Pb2TeS (P4/mmm, #123) / DFT-PBE / theoretical energy separation between the highest filled and lowest empty states: 0.000 eV
SC16 AlAs, neutral point defect V_As, 32-atom cell / DFT-PBEsol / largest local magnetic moment (spin contribution): 0.049 μB
In2GaAsP2 (Cc, #9) / WC (remark: doubtful: it includes the strain energy of another functional's geometry) / excess enthalpy over a mechanical mixture of Cc Ga3AsP2 and Cc In3AsP2: 8.080 meV/atom
NaNbO3 (R3c) / PBE0@PBE / theoretical VBM–CBM gap: 5.32 eV [experiment: NaNbO3 (Pbcm): band gap = 3.78 eV (295 K, spectroscopic ellipsometry)]
rutile HfO2(001) surface, 9.6 Å film / RPBE (remark: doubtful: it includes the strain energy of another functional's geometry) / surface energy per unit area: 1.55 J/m2
GeSiO4(100) surface (Cmmm, #65), 9.1 Å film / WC / theoretical minimum direct band gap: 2.458 eV
NaAu2 (Fd-3m, #227), point defect Pt_Au, 25% Pt / DFT (r2SCAN) / DOS within ~0.4 eV of EF: 0.267 states/eV per atom
GeSb2Te4, neutral point defect Sb_Te (next to 3 Ge and 3 Sb) in a sheet, 28-atom cell, from the pure elements / DFT-PBE / formation energy E_f: 0.48 eV
WMoSSe3 (Pmn21, #31), ultrathin sheet, 1 layer / PBE+D3(BJ) / theoretical minimum direct band gap: 1.531 eV
6R-CaSi2(11-20) surface, 7.7 Å film / DFT (r2SCAN) / electron work function: 3.55 eV
Sn2AsPCl2 (Pm) / r2SCAN+D3(BJ) / mean interlayer d-spacing: 6.388 Å
NaTmO2 (I41/amd), (001) surface, 7.7 Å film / DFT-PBE / average nearest-neighbour interatomic distance: 2.241 Å / film thickness t from the outermost nuclear positions: 5.587 Å / minimum nearest-neighbour distance: 2.149 Å
TaNbAsP (Imm2, #44) / DFT-PBEsol / cell volume per atom: 16.3 Å3/atom
Co3In2S2 (R-3m), neutral N interstitial, 28-atom cell / DFT-PBEsol / DOS within ~0.4 eV of EF: 0.555 states/eV per atom
CoPtSi4(101) surface (P4/mmm, #123), 6.4 Å film / DFT (LDA) / DOS within ~0.2 eV of EF: 0.210 states/eV per atom
HfZr2TiSi4 (Pm, #6), point defect Nb_Zr (site 4 of 4), 25% Nb / DFT (r2SCAN) / DOS within ~0.4 eV of EF: 0.335 states/eV per atom
InBi (P4/nmm, #129), point defect Sn_Bi, 12.5% Sn / WC / DOS within ~0.4 eV of EF: 0.398 states/eV per atom
CaCN2(11-20) surface (R-3m, #166), 5.6 Å film / HSE06@PBE / ionization potential (IP): 4.92 eV
Cu2AlGaSe4 (I-4, #82), neutral point defect Cu_Al, 40-atom cell / DFT-PBE / average nearest-neighbor outward relaxation at the defect site: -0.023 Å / max. displacement of host atoms: 0.065 Å
TaSiCSn (Pmm2, #25), point defect Al_Ta, 12.5% Al / DFT-PBEsol / DOS within ~0.4 eV of EF: 0.453 states/eV per atom
rutile (TiO2), (100) slab, 9.3 Å film / optB86b-vdW (remark: doubtful: it includes the strain energy of another functional's geometry) / surface energy per unit area: 1.02 J/m2 [experiment: TiO2 (rutile, P42/mnm): mean surface energy = 2.2 J/m² (calorimetry)]
InSbSe2Te, point defect Sn_Sb in a sheet, 14.3% Sn / PBE+D3 / theoretical largest eigenvalue gap in the neighborhood of the Fermi level: 0.489 eV / theoretical energy separation between the highest filled and lowest empty states: 0.000 eV
MgSn2Br6 (P-31m, #162) / DFT-PBE / theoretical largest eigenvalue gap in the neighborhood of the Fermi level: 1.647 eV / theoretical energy separation between the highest filled and lowest empty states: 1.647 eV
Al3GaP3As (Cm) / DFT-PBEsol / average high-frequency dielectric constant: 9.207 / orientationally averaged refractive index in the long-wavelength limit: 3.034